Computed values

- Sn3Si5 (C2/c): DFT-PBE orientationally averaged effective hole mass (harmonic average) 0.156 m_0
- ZrCd3 (I4/mmm, No. 139): DFT-r2SCAN theoretical density 8.439 g/cm³, mean nearest-neighbour distance 3.032 Å, a-axis length 4.500 Å, c-axis length 16.65 Å, average distance from the Cd site to its 12 nearest neighbors 3.105 Å
- La4Rh3 (I-43d, No. 220), +1.5% equibiaxial strain in (110): DFT-r2SCAN mean density of states in a window of roughly ±0.4 eV centred on E_F 0.553 states/eV per atom, E_strain 2.565 meV/atom, average in-plane stress (tensile positive) 1.102 GPa
- InGaNAs (R3m), -1.5% uniaxial strain along [11-20]: DFT-PBEsol c-axis length 19.89 Å, theoretical density 6.116 g/cm³, mean nearest-neighbour distance 2.229 Å, shortest center-to-vertex distance in the In coordination polyhedron 2.172 Å, longest In bond length in the first coordination shell 2.172 Å, average strain perpendicular to the loading direction 0.424 %
- HfTaN2 (P4/mmm, No. 123): PW91 (remark: doubtful: it includes the strain energy of another functional's geometry) formation enthalpy -1.5 eV atom⁻¹
- WMoS2Te2 (P-6m2, No. 187): r2SCAN+rVV10 volume 22 Å3/atom
- Cs4BiNbCl12 (R-3m, No. 166): DFT-PBEsol (remark: doubtful) average electron effective mass 4.91 m_0
- tetragonal perovskite BaTiO3, ε_biax = +3% in the (100) plane, all other strains zero: rigid-ion Morse (force field) (remark: doubtful) E_strain 23.25 meV/atom, average in-plane stress (tensile positive) 8.926 GPa
- α-Co (P63/mmc, No. 194): DFT-r2SCAN volume 11 Å3/atom [expt.: volume 11.08 Å³/atom (diffraction)]
- ScGaO3 (R32, No. 155): DFT-PBEsol (remark: without LO-TO splitting) highest Γ-point phonon frequency 645 1/cm
- CoPtGeSi (Pmn21), on the lattice of CoNiGeSi: TPSS computed bandgap energy 0.0 eV
- K2TaNbO6 (P4/mmm, No. 123), [001]–[100] shear strain: +3.6%: r2SCAN+D3(BJ)-ATM E_strain 5.381 meV/atom, τ 3.784 GPa